Computed values

With PBE, we obtain for TaTi3Si4 [Pmmm] (-0.8% biaxial strain in the (001) plane) a mean density of states in a window of roughly ±0.2 eV centred on EF of 0.609 states/eV per atom, an elastic strain energy of 1.235 meV per atom and a mean in-plane stress (negative in compression) of -1.326 GPa. Calculations on CeOTe [P3m1] (-1.6% biaxial strain in the (11-20) plane) with LDA yield a maximum site-projected spin moment of 0.113 Bohr magnetons. Calculations on bcc titanium with GFN1-xTB (tight binding) yield a mean atomic volume of 18 Å³/atom. In the lab, it shows a volume of 17.68 Å³/atom (298 K, diffraction). With PBEsol, we obtain for GeSi₁₃ [R3, #146] a B0 of 92 GPa. With PET-OMat-S+D3(BJ) (machine-learned potential), we obtain for orthorhombic magnesium germanium nitride (-3% biaxial strain in the (001) plane) a mean atomic volume of 11 Å³/atom. With LDA, we obtain for GeSSi₂ [Cm, #8] (at 1.5 GPa) a mean atomic volume of 20 Å³/atom. Calculations on Nb₃O₈Ti [Cmmm, #65] with PBE yield a mean density of states in a window of roughly ±0.4 eV centred on EF of 0.519 states/eV per atom, a Hill shear modulus of 95.97 GPa and a VRH-averaged elastic modulus E of 252.6 GPa. Calculations on CrNiSTe [P3m1, #156] with PBE (remark: doubtful: the run may have ended in a false, metastable or unconverged electronic or spin state) yield a net magnetic moment μ of 0.0 μB/atom. Calculations on Fe2IrPd [P4/mmm] (+0.8% biaxial strain in the (001) plane) with r2SCAN yield a net magnetic moment μ of 0.0 μB/atom. Calculations on GeMgO₆SiZn [R3, #146] (+0.5% uniaxial strain along [0001]) with PBE yield an electron effective mass of 0.32 mₑ. With PBE+D3(BJ), we obtain for SbAs7 [Pm] (+1% biaxial strain in the (100) plane) an elastic strain energy of 1.090 meV per atom and a mean in-plane stress (negative in compression) of 0.770 GPa. With Vashishta (force field), we obtain for 6H-SiC [P63mc] (-1.6% biaxial strain in the (0001) plane) a mean atomic volume of 10 Å³/atom. In the lab, unstrained SiC (6-layer polytype, P63mc) shows a volume of 10.36 Å³/atom (diffraction). Calculations on B₂NP [Cmm2, #35] with rSCAN (remark: doubtful: it includes the strain energy of another functional's geometry) yield an E_form of -0.3 eV/atom. Calculations on cadmium monosulfide [P3m1, #156] (-1.5% biaxial strain in the (0001) plane) with Stillinger-Weber (force field) yield an elastic strain energy of 4.959 meV per atom and a mean in-plane stress (negative in compression) of -2.179 GPa. Calculations on BN [F-43m] with LDA yield an E_form of -1.6 eV/atom. Experiment gives it a formation enthalpy of -266.9 kJ/mol (powder, 298.15 K, fluorine bomb calorimetry). With PBE, we obtain for Au₃Co₂ [R3̄m, #166] an E_form of 0.3 eV/atom. With PBE, we obtain for CdMgTe₂ [R3m, #160] a mean atomic volume of 35 Å³/atom. With MACE-MPA-0+D3(BJ) (machine-learned potential), we obtain for S₄SnTi [P3m1, #156] (+2% biaxial strain in the (0001) plane) a mean atomic volume of 21 Å³/atom. With MACE-MPA-0+D3(BJ) (machine-learned potential), we obtain for aluminum chloride oxide [Pmmn, #59] (+1% uniaxial strain along [100]) a mean atomic volume of 16 Å³/atom. Experimentally, unstrained AlOCl (Pmmn) has a volume of 16.71 Å³/atom (diffraction). Calculations on 1T-PtSe2 [P-3m1] (-4.5% biaxial strain in the (0001) plane) with LDA+SOC yield a mean density of states in a window of roughly ±0.2 eV centred on EF of 0.260 states/eV per atom. With HSE06@PBE, we obtain for CsI [Fm-3m] (-3% biaxial strain in the (001) plane) a calculated lowest direct band-gap energy E_dir of 5.019 eV. Experiment gives unstrained CsI (Pm-3m) a band gap of 6.2 eV. Calculations on In3Ga5Te3Se5 [P3m1] (-1.5% biaxial strain in the (0001) plane) with PBE+D3(BJ) yield an elastic strain energy of 3.623 meV per atom and a mean in-plane stress (negative in compression) of -1.346 GPa. Calculations on silicon(IV) oxide [I4₁/amd, #141] with PBEsol yield a Hill shear modulus of 155.8 GPa, a VRH-averaged elastic modulus E of 383.2 GPa and an energy per atom referenced to the P3221 structure of 125.1 meV per atom. In experiments on SiO2 (amorphous, fused quartz), the shear modulus is 31 GPa (293 K). In experiments on SiO2 (amorphous, vitreous), the Young's modulus is 73 GPa (298 K). Calculations on NiAs-type molybdenum mononitride (-2.4% uniaxial strain along [0001]) with r2SCAN yield a mean density of states in a window of roughly ±0.2 eV centred on EF of 0.436 states/eV per atom and a mean carrier speed at the Fermi energy of 7.166 10⁵ m/s. With PBE, we obtain for SnSiO4 [C2221] a reciprocal of the direction-averaged inverse hole effective mass of 4.088 mₑ and a highest Γ-point phonon frequency of the simulation cell of 1024 cm-1. With PBE, we obtain for Si₃Sn [P4̄m2, #115] (+1.6% biaxial strain in the (001) plane) a unit cell dimension a of 4.128 Å, a lattice constant c of 5.717 Å, a density ρ of 3.461 g cm⁻³, an average nearest-neighbor distance of 2.473 Å, a shortest bond length from Sn to its first coordination sphere of 2.594 Å and a distance from Sn to its farthest first-shell neighbor of 2.594 Å. With PBEsol, we obtain for FeMnNi₉Pt [P4mm, #99] a net magnetic moment μ of 1.0 μB/atom. With r2SCAN, we obtain for FHZr₂ [P4̄m2, #115] (at 6 GPa) a calculated band gap Eg of 0.0 eV. With PET-OMat-S (machine-learned potential), we obtain for AlAs₃BiIn₃ [R3m, #160] (remark: without LO-TO splitting) a maximum zone-center phonon frequency (no LO-TO splitting) of 270 cm-1. With PBE, we obtain for B2 CoFe (at 7.5 GPa) a mean atomic volume of 11 Å³/atom. Measurements on CoFe (Pm-3m) at ambient pressure find a volume of 11.66 Å³/atom (diffraction). With PET-OMat-S (machine-learned potential), we obtain for Co₂Fe₂Ni₃Pd [Pmm2, #25] an E_form of 0.0 eV/atom. Calculations on PbSSeZn [R3m, #160] with PET-OMAD-S (machine-learned potential) (remark: without LO-TO splitting) yield a maximum zone-center phonon frequency (no LO-TO splitting) of 214 cm-1.